DFT results

With r2SCAN meta-GGA, we obtain for Nb [Fddd] (at 6 GPa) an atomic volume of 17.7 Å³/atom. Experiment gives Nb (Im-3m) at ambient pressure a volume of 18.56 Å³/atom (diffraction).
With MACE-MPA-0 (machine-learned potential), we obtain for Hf3 Si2 [P4/mbm] ((110)-plane biaxial strain: -3%) an atomic volume of 17.2 Å³/atom.
With GGA-PBEsol, we obtain for Fe6Ga3Al2V [Immm] an atomic volume of 11.4 Å³/atom.
Calculations on Sr6S5Se [C2/m] (+1.5% biaxial strain in the (001) plane) with r2SCAN meta-GGA yield an atomic volume of 28.6 Å³/atom.
Calculations on Cu1 Lu1 Si1 [P6_3mc] with r2SCAN meta-GGA yield an atomic volume of 17.1 Å³/atom. As measured, Cu1 Lu1 Si1 (P63/mmc) has a volume of 17.33 Å³/atom (diffraction).
Calculations on Ag3 La2 Pt1 [Pmm2] with HSE06 hybrid DFT yield an atomic volume of 24.6 Å³/atom.
Calculations on Cd4 Hg1 S6 Zn1 [P3m1] with r2SCAN+SOC yield an atomic volume of 24.5 Å³/atom.
Calculations on Ge1 O8 Zr3 [I-42m] ((110)-plane biaxial strain: -1%) with GGA-PBEsol yield an atomic volume of 10.7 Å³/atom. When unstrained Ge1 O8 Zr3 (I-42m) is measured, the volume is 10.91 Å³/atom (diffraction).
Calculations on Ge1 Si1 [P3m1] ((0001)-plane biaxial strain: +4.5%) with GGA-PBEsol yield an atomic volume of 23.0 Å³/atom.
With r2SCAN meta-GGA, we obtain for As4 Ca1 La2 Pd4 Sr1 [C2/m] an atomic volume of 22.5 Å³/atom.
Calculations on H6 K2 Sn1 [Fm-3m] with MACE-MPA-0 (machine-learned potential) yield an atomic volume of 15.7 Å³/atom.
With r2SCAN meta-GGA, we obtain for N1 Zn1 Zr2 [C2/m] an atomic volume of 16.1 Å³/atom.
Calculations on Se1 Si1 Th1 [I4/mmm] with GGA-PBEsol yield an atomic volume of 22.8 Å³/atom.
With r2SCAN meta-GGA, we obtain for Mo1 Ta3 W4 [Cmmm] an atomic volume of 16.5 Å³/atom.
Calculations on Al1 Ga3 N6 Sc2 [Cmmm] with HSE06 hybrid DFT yield an atomic volume of 9.9 Å³/atom.
Calculations on Al6 Ca1 Zn1 [P4/mmm] with GGA-PBEsol yield an atomic volume of 19.5 Å³/atom.
Calculations on Ge4 Pb1 Si3 [P3m1] with r2SCAN+SOC yield an atomic volume of 23.5 Å³/atom.
With GGA-PBEsol, we obtain for Fe3 Ge1 [Fm-3m] ((110)-plane biaxial strain: +3%) an atomic volume of 11.6 Å³/atom. When unstrained Fe3 Ge1 (P63/mmc) is measured, the volume is 12.21 Å³/atom (diffraction).
With r2SCAN meta-GGA, we obtain for CuAu2Zn [P4mm] an atomic volume of 15.1 Å³/atom.
With r2SCAN meta-GGA, we obtain for Cd3S2Te [Imm2] an atomic volume of 28.3 Å³/atom.
With HSE06 hybrid DFT, we obtain for CuInTe2 (copper indium telluride) [I-42d] ((110)-plane biaxial strain: -0.5%) an atomic volume of 30.4 Å³/atom. Experiment gives unstrained CuInTe2 (I-42d) a volume of 29.33 Å³/atom (diffraction).
Calculations on Ag1 Cu1 In2 Te4 [I-4] with PET-MAD-S 1.6 (machine-learned potential) yield an atomic volume of 32.1 Å³/atom.
With AM05, we obtain for Al1 La1 Mg1 Y1 [F-43m] an atomic volume of 26.1 Å³/atom.
Calculations on C3 Cr2 Ta2 [C2/m] with r2SCAN+rVV10 yield an atomic volume of 10.7 Å³/atom.
With GGA-PBEsol, we obtain for Ni1 Pd1 Sn4 [P4/mmm] (pressurized to 2 GPa) an atomic volume of 20.7 Å³/atom.
Calculations on Al1 As4 B3 [R3m] (pressurized to 10 GPa) with r2SCAN meta-GGA yield an atomic volume of 14.7 Å³/atom.
With GGA-PBEsol, we obtain for B1 C1 Ca4 Co4 Si2 [C2/m] an atomic volume of 17.0 Å³/atom.
Calculations on MgAgCl3 [R-3] with r2SCAN meta-GGA yield an atomic volume of 22.3 Å³/atom.
With GGA-PBEsol, we obtain for O1 Sc2 [Fddd] an atomic volume of 15.1 Å³/atom.
With r2SCAN meta-GGA, we obtain for Cd1 Mg3 Zn1 [Imm2] (pressurized to 2 GPa) an atomic volume of 20.0 Å³/atom.
Calculations on CuO [P42/mmc] with WC yield an atomic volume of 10.8 Å³/atom. Measurements on CuO (C2/c) find a volume of 10.13 Å³/atom (diffraction).
Calculations on Au1 Ga1 Ni2 [Fm-3m] with BEEF-vdW yield an atomic volume of 13.7 Å³/atom.